Calculated properties

* Zr2Ta3NbN2 (P4mm), -0.8% biaxial strain in the (001) plane: r2SCAN+SOC average volume per atom 15 Å^3/atom
* LaCuGa3 (I4mm), +1% uniaxial strain along [110]: MACE-MPA-0 (machine-learned potential) average volume per atom 20 Å^3/atom; vs measured: unstrained LaCuGa3 (I4mm): volume 19.17 Å³/atom (293 K, diffraction)
* C14H6Br2O2 (P-1), at 4 GPa: rVV10 average volume per atom 10 Å^3/atom; vs measured: C14H6Br2O2 (P-1) at ambient pressure: volume 11.91 Å³/atom (100 K, diffraction)
* C3H5NSe2 (P-1): rVV10 average volume per atom 13 Å^3/atom